Q: What does DFT-r2SCAN give for LuCo2Ge2 (space group I4/mmm) (-3% uniaxial strain along [001])?
A: The density of electronic states g(E) within roughly 0.2 eV on either side of the Fermi level is 0.591 states/eV per atom, the strain energy Es is 7.906 meV/atom and the stress along the uniaxial loading direction (positive for tension) is -5.253 GPa.

Task: estimate the DFT-PBEsol result for Zr₂Fe₂Al (space group Immm, orthorhombic) (-3% uniaxial deformation along [100]).
Answer: cell volume per atom 15.6 A^3/atom

Task: estimate the PET-OMAD-S (machine-learned potential) result for RbKZn2As2 (space group P-3m1).
Answer: min. optical phonon freq. at Γ (imag. as negative) 46.07 cm^-1

Q: What does DFT-PBEsol give for Fe₃Al₂Pb (space group P-3m1, trigonal)?
A: The theoretical Eg is 0.00 eV.

Q: What does DFT-r2SCAN give for Co₂AlSi₂ (space group P-3m1, trigonal) (biaxial ε∥ = +1.5%, (10-10) plane)?
A: The cell volume per atom is 12.3 A^3/atom.

Task: estimate the DFT-HSE06 result for TaNbAg (space group P4/nmm, tetragonal).
Answer: cell volume per atom 17.7 A^3/atom

Q: What does DFT-PBEsol give for CoCuIn₃ (space group P3m1, trigonal)?
A: The (ρλ)_ab is 13.83 10⁻¹⁶ Ω m², the out-of-plane (c-axis) ρλ product is 24.33 10⁻¹⁶ Ω m², the VRH Poisson's ratio is 0.296, the polycrystalline longitudinal sound velocity is 4.375 km s⁻¹, the transverse wave speed cT in a polycrystalline solid is 2.357 km s⁻¹ and the Debye temperature ΘD from the average sound velocity is 300.1 K.

Task: estimate the HSE06+BSE result for RbAgH₂Cl₄ (space group I222, orthorhombic).
Answer: Eb (lowest direct exciton) 1.367 eV, photon energy of the first optically allowed exciton resonance 4.114 eV and real part of the complex refractive index at 589 nm with excitonic effects 1.842

Q: What does DFT-PBEsol give for K₃SbSe₃ (space group R3m, rhombohedral)?
A: The ΔEf is -0.88 eV/atom.

Q: What does DFT-PBEsol give for Ra3SrSe4 (space group Cmmm) (remark: doubtful)?
A: The CBM effective mass is 0.42 m_e.

Task: estimate the DFT-HSE06 result for Ba₂N₂Br (space group C2/c, monoclinic) (-0.8% uniaxial deformation along [100]).
Answer: cell volume per atom 25.1 A^3/atom

Q: What does DFT-PBEsol give for LiHf₂Ti (space group P4/mmm, tetragonal)?
A: The Debye temperature ΘD from the average sound velocity is 250.1 K.

Task: estimate the DSH result for RbZn₂AlS₄ (space group I-42m, tetragonal).
Answer: theoretical minimum vertical band gap 3.214 eV

Q: What does DFT-PBEsol give for Rb2LiBi (space group Cmcm)?
A: The ΔEf is -0.42 eV/atom.

Q: What does DFT-PBEsol give for CdHg2ZnS3Se (space group Pm)?
A: The modulus of rigidity (Hill average) is 18.62 GPa, the Young's modulus (Voigt–Reuss–Hill average) is 50.68 GPa, the maximum zone-centre vibrational frequency of the computational cell is 304.8 cm^-1, the energy relative to the composition-weighted average of Cd₃ZnS₃Se and Hg₃ZnS₃Se in their Pm forms is 0.745 meV/atom, the VRH Poisson's ratio is 0.361 and the polycrystalline longitudinal sound velocity is 3.642 km s⁻¹.

Task: estimate the optB86b-vdW result for BaCu₂InS₄ (space group I-42m, tetragonal) (remark: doubtful: it includes the strain energy of another functional's geometry).
Answer: ΔEf -0.90 eV/atom

Task: estimate the DFT-HSE06 result for TaRuAu (space group I4mm, tetragonal).
Answer: cell volume per atom 16.2 A^3/atom

Task: estimate the DFT-r2SCAN result for InAl₂BAs₄ (space group Amm2, orthorhombic).
Answer: CBM effective mass 0.17 m_e

Q: What does AM05 give for Si₂GeC (space group Cm, monoclinic)?
A: The cell volume per atom is 14.9 A^3/atom.

Task: estimate the DFT-HSE06 result for Ni2AgAl3 (space group Cmmm).
Answer: theoretical Eg 0.00 eV

Task: estimate the MS2 result for Ge₂Si (space group P-3m1, trigonal) (biaxial ε∥ = +0.75%, (0001) plane).
Answer: cell volume per atom 22.1 A^3/atom

Task: estimate the DFT-HSE06 result for CdSnO₃ (cadmium metastannate) (space group Cmcm, orthorhombic).
Answer: volumetric mass density 7.716 g/cm³, mean distance to the closest neighbouring atom 2.111 angstrom, a 3.092 angstrom, b lattice parameter 10.30 angstrom, cell parameter along the c axis 7.541 angstrom and average nearest-neighbor distance at the 8-coordinate Cd site 2.469 angstrom
Measurements on CdSnO3 (perovskite type, Pnma) find a density of 7.615 g/cm³ (X-ray cell volume).

Q: What does DFT-r2SCAN give for Sn₃Ge₂ (space group Imm2, orthorhombic) (at 2 GPa)?
A: The min. optical phonon freq. at Γ (imag. as negative) is 36.29 cm^-1.

Q: What does WC give for Cs2ZrBr5I (space group I4mm)?
A: The theoretical Eg is 2.35 eV.

Q: What does optB88-vdW give for I-copper tungsten sulfide?
A: The cell volume per atom is 21.6 A^3/atom.

Task: estimate the DFT-PBEsol result for TaIr₂In (space group I4/mmm, tetragonal).
Answer: bulk modulus K 259 GPa

Task: estimate the DFT-r2SCAN result for 6H-silicon carbide (biaxial ε∥ = +0.8%, (0001) plane).
Answer: cell volume per atom 10.5 A^3/atom
Experimentally, unstrained SiC (6-layer polytype, P63mc) has a volume of 10.36 Å³/atom (diffraction).

Q: What does r2SCAN+D3(BJ) give for Rb₂WOCl₅ (space group I4mm, tetragonal) (+0.75% uniaxial deformation along [001])?
A: The theoretical Eg is 0.00 eV.

Q: What does r2SCAN+SOC give for NbIrCo (space group P6₃/mmc, hexagonal) (at 4 GPa)?
A: The density of electronic states g(E) within roughly 0.2 eV on either side of the Fermi level is 0.725 states/eV per atom.

Q: What does r2SCAN+rVV10 give for TaMo₃ (space group Fm-3m, cubic)?
A: The density of electronic states g(E) within roughly 0.2 eV on either side of the Fermi level is 0.466 states/eV per atom and the mean Fermi speed is 7.255 10⁵ m/s.

Q: What does DFT-HSE06 give for VNb₂CN₂ (space group I4/mmm, tetragonal)?
A: The ΔEf is -0.91 eV/atom.

Q: What does r2SCAN+D3(BJ) give for Sr3Bi2Se6 (space group R-3m)?
A: The theoretical Eg is 0.99 eV.